Calculated properties

Calculations on V (Im-3m) (at 2.5 GPa) with GGA-PBE yield a volume of 13 Å³/atom. Measurements on V (Im-3m) at ambient pressure find a volume of 13.89 Å³/atom (diffraction).
With SevenNet-0 (machine-learned potential), we obtain for HfGeSi2O8 (I-4m2, #119) (+2% biaxial strain in the (110) plane) a volume of 11 Å³/atom.